Calculated properties

crystal  symmetry  case  method  remark  mean atomic volume [Å³/atom]  experimental value
HfZrC2  R-3m  -  r²SCAN  -  12.8  -
Nb2CN  No. 12  (001) plane strained biaxially by -4.5%  GGA-PBE  -  10.4  -
KSrHfBiO6  No. 216  -  GGA-PBEsol  -  14.1  -
HfTa2Ge6  C222  -1% biaxial strain in the (100) plane  r²SCAN  -  16.2  -
wurtz-stannite MgCu2SiSe4  -  -3% uniaxial strain parallel to [100]  r²SCAN  -  21.7  unstrained MgCu2SiSe4 (Pmn21): volume 21.98 Å³/atom (293 K, diffraction)
hcp Fe  P63/mmc  -  PET-OMat-S (machine-learned potential)  -  10.2  Fe (Im-3m): volume 11.70 Å³/atom (8 K, diffraction)
WMo3S8 (tungsten molybdenum sulfide)  No. 25  -  rev-vdW-DF2  -  17.9  -
HfZr  P-6m2  +1.5% biaxial strain in the (0001) plane  PET-OMat-S (machine-learned potential)  -  23.4  -
Zr3TaC4  Pm-3m  -  PW91  -  12.5  -
InGa3Sb4 (indium gallium antimonide)  No. 115  -  SCAN  doubtful: the cell isn't fully relaxed  30.1  -
Ta2WGe6 (tantalum tungsten germanide)  No. 21  -4.5% uniaxial strain parallel to [100]  GGA-PBE  -  15.7  -
Si5Ge7  No. 8  P = 2 GPa  GFN1-xTB (tight binding)  -  22.7  -
YRu2P2 (yttrium ruthenium phosphide)  No. 139  +1% uniaxial strain parallel to [001]  GGA-PBEsol  -  15.3  -
silicon(IV) selenide  No. 154  -  GGA-PBEsol  -  24.8  SiSe2 (Ibam): volume 28.25 Å³/atom (diffraction)
half-Heusler HfNiSi  -  P = 4 GPa  r²SCAN  -  15.4  -
Sc2GeSiO7  No. 8  (001) plane strained biaxially by -1.6%  GGA-PBEsol  -  11.7  -
KMo3S3 (potassium molybdenum sulfide)  No. 176  -  GGA-PBE  -  22.2  -
Pt3Cd3Zn2  Pmm2  -  GGA-PBEsol  -  16.1  -
CoNi7Si4 (cobalt nickel silicide)  No. 164  P = 10 GPa  GGA-PBE  -  10.5  -
InGa2PAs2  No. 156  -3.6% uniaxial strain parallel to [1-100]  GFN1-xTB (tight binding)  -  23.8  -
Pb3SiGe4  P3m1  -  PBE+D3(BJ)  -  29.6  -
intermetallic Cu3In4  No. 139  (100) plane strained biaxially by -1.5%  r²SCAN  -  19.0  -
Ca3Mn2TiO8 (calcium manganese titanium oxide)  No. 1  -  PBE+U  -  12.4  -
fluorite-type cobalt disilicide  -  (001) plane strained biaxially by +1.6%  GFN1-xTB (tight binding)  -  13.8  unstrained CoSi2 (Fm-3m): volume 12.87 Å³/atom (diffraction)
Ti5C2N3  No. 166  (0001) plane strained biaxially by -1%  MACE-MPA-0 (machine-learned potential)  -  9.6  -
Sn3PbGe4Si4  No. 8  -1% uniaxial strain parallel to [010]  r²SCAN  -  25.7  -
Ge2Sn  No. 156  -  PET-MAD-S 1.6 (machine-learned potential)  -  27.1  -
Ba2SiMnS6  No. 164  -  GGA-PBEsol  -  21.4  -
AlGaN2 (aluminum gallium nitride)  No. 156  -1.5% uniaxial strain parallel to [1-100]  GGA-PBE  -  11.1  -
intermetallic Hg3Zn  No. 139  -  PBE+D4  -  22.0  -
SiSn  R-3m  -  DFT-LDA  -  26.3  -
Li2InSb (lithium indium antimonide)  No. 123  -  GGA-PBEsol  doubtful: the k-mesh, or the interpolation on it, may be too coarse  19.8  -